First-principles data

CoHfNiSi2 (I-4m2), substitutional Au on the Co site (Au(Co)), 20% Au doping by PBE => DOS within ~0.4 eV of EF 0.553 states/eV per atom, spin polarisation of the electronic states near the Fermi level -5.55 %, maximum spin magnetic moment on a single atom 0.549 μB
FeB-type LaSi (Pnma) by LDA => DOS within ~0.4 eV of EF 0.815 states/eV per atom
C2HfNb (Pmmm), substitutional Zr on the Hf site (Zr(Hf)), biaxial ε∥ = +0.8% in (100) ({110} in cubic indices), 1/8 substitution by LDA => DOS within ~0.4 eV of EF 0.291 states/eV per atom
ordered Hf0.25Zr0.75Si2 (C222), substitutional W on the Zr site (W(Zr)) (next to 10 Si and 4 Zr), 16.7% W doping by PW91 => DOS within ~0.4 eV of EF 0.297 states/eV per atom
ThRhAl (P31m), Pt substituting for Rh (next to 6 Al and 3 Th), 1 in 9 by r²SCAN => DOS within ~0.4 eV of EF 0.585 states/eV per atom
ordered Ta0.75Nb0.25 (Fm-3m), neutral Ta-site vacancy (V(Ta)) (next to 8 Ta), 32-atom supercell by PBEsol => DOS within ~0.4 eV of EF 1.222 states/eV per atom
MoW5 (Cmmm), substitutional Ta on the W site (Ta(W)) (site 2 of 3), 5% Ta doping by PBE => DOS within ~0.4 eV of EF 0.493 states/eV per atom
Hf2ZrTiSi4 (Pm) by LDA => DOS within ~0.4 eV of EF 0.328 states/eV per atom
As4MoTa (P1) by PBE => DOS within ~0.4 eV of EF 0.429 states/eV per atom
Au5CuSn6 (R-3), substitutional Zn on the Au site (Zn(Au)) (site 2 of 3), 20% Zn doping by r²SCAN => DOS within ~0.4 eV of EF 0.353 states/eV per atom
B2 TiOs (Pm-3m) by TPSS => DOS within ~0.4 eV of EF 0.204 states/eV per atom
Ir4NiPdPt2Si8 (Cm) by r²SCAN => DOS within ~0.4 eV of EF 0.194 states/eV per atom
ordered Si0.5Sn0.5 (R-3m), substitutional Ga on the Si site (Ga(Si)), substitution level 1/14 by LDA => DOS within ~0.4 eV of EF 0.199 states/eV per atom
Y3Th (Pm-3m) by PBEsol => DOS within ~0.4 eV of EF 1.423 states/eV per atom, Voigt–Reuss–Hill shear modulus 25.79 GPa, Young's modulus E in the Hill approximation 65.00 GPa, ω_max(Γ) of the simulation cell 135.6 cm-1, mixing energy relative to Th and Y in the Fm-3m structure 29.88 meV atom⁻¹, longitudinal sound velocity vl (polycrystalline) 3.427 km/s
LaIrGe3 (I4mm), neutral La vacancy, 25-atom cell by RPBE => DOS within ~0.4 eV of EF 0.357 states/eV per atom
rock-salt NZr (Fm-3m) by r²SCAN => DOS within ~0.4 eV of EF 0.322 states/eV per atom, Voigt–Reuss–Hill shear modulus 159.4 GPa, Young's modulus E in the Hill approximation 398.1 GPa, C11 566.5 GPa, C12 113.0 GPa, C44 125.5 GPa [observed: shear modulus 153 GPa (rock salt, average shear modulus), Young's modulus 510 GPa (fcc), C11 471 GPa (rock salt), C12 88 GPa (295 K, neutron scattering), C44 138 GPa (295 K, neutron scattering)]
C2SiTa3 (P63/mmc) by r²SCAN => DOS within ~0.4 eV of EF 0.436 states/eV per atom
ordered Ge2.5Si0.5C (P3m1), neutral C-site vacancy (V(C)) (site 2 of 2), 32-atom supercell by GFN1-xTB (tight binding) => DOS within ~0.4 eV of EF 0.210 states/eV per atom
SbTe2 (P-3m1), substitutional Pb on the Sb site (Pb(Sb)), substitution level 1/9 by LDA => DOS within ~0.4 eV of EF 0.583 states/eV per atom
Al3Pt2 (P-3m1), neutral Pt-site vacancy (V(Pt)), 30-atom supercell by PBE (remark: doubtful) => DOS within ~0.4 eV of EF 0.225 states/eV per atom
Au3Sc (P63/mmc) by AM05 => DOS within ~0.4 eV of EF 0.515 states/eV per atom
pyrite-type Bi2Pt by r²SCAN (remark: doubtful) => DOS within ~0.4 eV of EF 0.303 states/eV per atom
AlGa5Ru6 (Pmmm), substitutional Cu on the Ru site (Cu(Ru)) (next to 8 Ga), 8.33% Cu doping by r²SCAN => DOS within ~0.4 eV of EF 0.601 states/eV per atom
BCo2 (I4/mcm), substitutional Pd on the Co site (Pd(Co)), 6.25% Pd doping by PBEsol => DOS within ~0.4 eV of EF 1.006 states/eV per atom, spin polarisation of the electronic states near the Fermi level -50.47 %, maximum spin magnetic moment on a single atom 1.252 μB
O4RuTi (P-421m), neutral O-site vacancy (V(O)) (next to 1 Ru and 2 Ti), 24-atom supercell by PBEsol => DOS within ~0.4 eV of EF 0.428 states/eV per atom
GeSi3Sn2 (P3m1), neutral Si-on-Ge antisite (Si(Ge)), 24-atom supercell by PBE => DOS within ~0.4 eV of EF 0.089 states/eV per atom
Pt3Te4S2 (R3) by r²SCAN => DOS within ~0.4 eV of EF 0.263 states/eV per atom
NbS3SeW (P3m1) by r²SCAN (remark: doubtful) => DOS within ~0.4 eV of EF 0.378 states/eV per atom
C3Ta2Ti (I4/mmm) by PBEsol => DOS within ~0.4 eV of EF 0.307 states/eV per atom
N3TiZr2 (P2/m), substitutional Hf on the Zr site (Hf(Zr)) (site 3 of 3), substitution level 1/8 by optB88-vdW => DOS within ~0.4 eV of EF 0.393 states/eV per atom
BiInSr4 (P4mm) by PBE+SOC (remark: doubtful) => DOS within ~0.4 eV of EF 0.684 states/eV per atom
HfS2Te2Zr (P3m1), substitutional I on the Te site (I(Te)) (next to 3 Hf), 25% I doping by PBE => DOS within ~0.4 eV of EF 0.378 states/eV per atom